First-principles data

compound  space group  system  functional  remark  result  experimental value
trigonal Sn2S3Se  P3m1, no. 156  +3% biaxial (0001) strain at constant perpendicular cell length  r2SCAN+D3(BJ)  -  mean distance to the nearest neighbour 2.631 Å; shortest distance from S to its first shell of neighbours 2.614 Å; longest distance from S to its first shell of neighbours 2.619 Å  -
tetragonal Pt9Zr2Mg  P4/mmm, no. 123  +2% biaxial strain parallel to (110)  PET-MAD-S 1.6 (machine-learned potential)  -  energy relative to the unstrained cell 10.90 meV/atom; mean in-plane stress, positive in tension 5.401 GPa  -
monoclinic Sn2Ca4S3O5  Pm, no. 6  +1% biaxial strain parallel to (001)  PET-OMat-S+D3(BJ) (machine-learned potential)  -  volume 17.6 Å³/atom  -
ScCu2Al3  P6/mmm  on the lattice of YCu2Al3  HSE06  -  computed band gap 0.00 eV  -
rhombohedral V2ZnMg3O8  R-3m, no. 166  +1.2% [0001] uniaxial strain  MACE-MPA-0 (machine-learned potential)  -  energy relative to the unstrained cell 0.962 meV/atom; uniaxial stress, positive in tension 2.377 GPa  -
cubic Cd8IrCu3  Pm-3m, no. 221  at the lattice parameters of Cu3IrIn8  LDA  -  density of states within about 0.4 eV of the Fermi level 0.409 states/eV per atom  -
trigonal Al2MgGeO6  P-3m1, no. 164  -2.4% biaxial (0001) strain at constant perpendicular cell length  r2SCANh  -  computed smallest direct gap 2.129 eV  -
MnGa2SbO8  Cmmm  -  r2SCAN+rVV10  -  density of states within about 0.4 eV of the Fermi level 0.267 states/eV per atom; spin polarisation near the Fermi level 73.48 %; largest spin moment on one atom 2.651 μB  -
rhombohedral Cu2AgSb4  R-3m, no. 166  -  PET-OMat-S (machine-learned potential)  -  shear modulus (Hill average) 9.33 GPa; Young's modulus (Hill average) 26.69 GPa; elastic constant C11 82.41 GPa; elastic constant C12 55.27 GPa; elastic constant C13 56.27 GPa; elastic constant C33 77.19 GPa  -
inverse Heusler CoFe2Si  F-43m, no. 216  +2% biaxial strain parallel to (001)  PBEsol  -  magnetic moment 1.22 μB/atom  unstrained CoFe2Si (F-43m): saturation moment per atom = 1.3 μB (polycrystal, 1.8 K, SQUID magnetometry)
tetragonal Zn2Rh4HfMg  I4mm, no. 107  -  r2SCAN  -  density of states within about 0.4 eV of the Fermi level 0.337 states/eV per atom; energy relative to the P4/mmm order with 100% unlike pairs -2.340 meV/atom  -
L12 Ni3Ge  Pm-3m, no. 221  -  MS2  -  density of states within about 0.2 eV of the Fermi level 0.589 states/eV per atom; mean Fermi velocity 1.642 10⁵ m/s  -
trigonal S  P3221, no. 154  -  G0W0+BSE  -  binding energy of the lowest direct exciton 0.772 eV; energy of the lowest bright exciton 3.233 eV; refractive index at 589 nm with excitons 2.492  S (Fddd): refractive index = 2.038 (native sulphur)
hexagonal GaBr2I  P63/mmc, no. 194  -  r2SCAN  doubtful: it relaxed to a cell whose proportions differ from the given one's by over 8%  elastic constant C44 -4.07 GPa  -
monoclinic PdPbSe2O6  C2/c, no. 15  -  PBEsol  -  volume 15.8 Å³/atom  -
monoclinic CrRbSe2  C2/c, no. 15  -  r2SCAN  doubtful  electron effective mass 1.50 m_e  -
θ-Al2Cu  I4/mcm  -1.2% biaxial strain in the (100) plane  r2SCAN  -  volume 14.2 Å³/atom  unstrained Al2Cu (I4/mcm): volume = 14.96 Å³/atom (diffraction)
triclinic Zn2Ge2PAs3  P1, no. 1  -  r2SCAN  -  lattice constant a 6.840 Å; lattice constant b 6.860 Å; lattice constant c 7.939 Å; density 5.028 g/cm³; mean distance to the nearest neighbour 2.379 Å; shortest distance from As to its first shell of neighbours 2.373 Å  -
orthorhombic Co2NbB4  Immm, no. 71  -  PET-OMat-S (machine-learned potential)  without LO-TO splitting  highest zone-center phonon 794 cm-1  -
monoclinic NbGaO4  C2/m, no. 12  +4.5% biaxial (001) strain at constant perpendicular cell length  r2SCAN  doubtful  electron effective mass 2.18 m_e  -
orthorhombic Zn4Pd3CuBa2  C222, no. 21  -  PET-OMAD-S (machine-learned potential)  -  volume 20.1 Å³/atom  -
orthorhombic PbGaLaCa  Amm2, no. 38  -  HSE06  -  volume 30.3 Å³/atom  -
6H-SiC  -  +5.4% [11-20]/[1-100] shear strain  TM  doubtful: the result may have an error that comes from the set-up or the analysis  electron effective mass 0.41 m_e  unstrained SiC (6H, P63mc): electron mass = 0.69 m_e
rhombohedral B2PAs  R3m, no. 160  +1.2% biaxial strain parallel to (10-10)  GW (G₀W₀@PBEsol)  -  computed band gap 1.55 eV  -